First-principles data

According to DFT-PBE, AlZr in P4/mmm has a cell volume per atom of 19.3 Å^3/atom.

According to PET-OMat-S (machine-learned potential), Ni2Pd in P-3m1 has a cell volume per atom of 12.5 Å^3/atom.

According to DFT (LDA), V2CO in R-3m has a cell volume per atom of 8.8 Å^3/atom.

In experiments on CoP (Pnma), the volume is 11.66 Å³/atom (diffraction). According to vdW-DF2, orthorhombic CoP has a cell volume per atom of 12.8 Å^3/atom.

According to DFT (r2SCAN), Ga2InAsP2 in Cc has a cell volume per atom of 22.7 Å^3/atom.

When AlN (P63mc) is measured, the volume is 10.43 Å³/atom (diffraction). At the DFT (r2SCAN) level, rock-salt AlN shows a cell volume per atom of 8.3 Å^3/atom.

At the PET-MAD-S 1.6 (machine-learned potential) level, VSiC2 in P3m1 shows a cell volume per atom of 10.9 Å^3/atom.

According to PET-OMAD-S (machine-learned potential), Ta3Zr2HfN6 in P-62m has a cell volume per atom of 11.0 Å^3/atom.

According to DFT-PBE, Zn4Cd4S6TeSe in Fmm2 has a cell volume per atom of 24.5 Å^3/atom.

At the DFT-PBEsol level, GaInNSb in R3m shows a cell volume per atom of 21.4 Å^3/atom.

According to DFT-PBE, Al3GaAs4 in P3m1 has a cell volume per atom of 23.6 Å^3/atom.

According to PBE+D3(BJ), Ga3Te2Se in Cm has a cell volume per atom of 28.0 Å^3/atom.

According to DFT-PBEsol, Ni3Pd2PtSi3 in Amm2 has a cell volume per atom of 12.4 Å^3/atom.

According to DFT (r2SCAN), CdMgZn2S3Se in Cm has a cell volume per atom of 22.5 Å^3/atom.

According to DFT-PBE, ZrTiH2 in Pm has a cell volume per atom of 11.6 Å^3/atom.

According to GFN1-xTB (tight binding), SiC3 in C2 has a cell volume per atom of 8.0 Å^3/atom.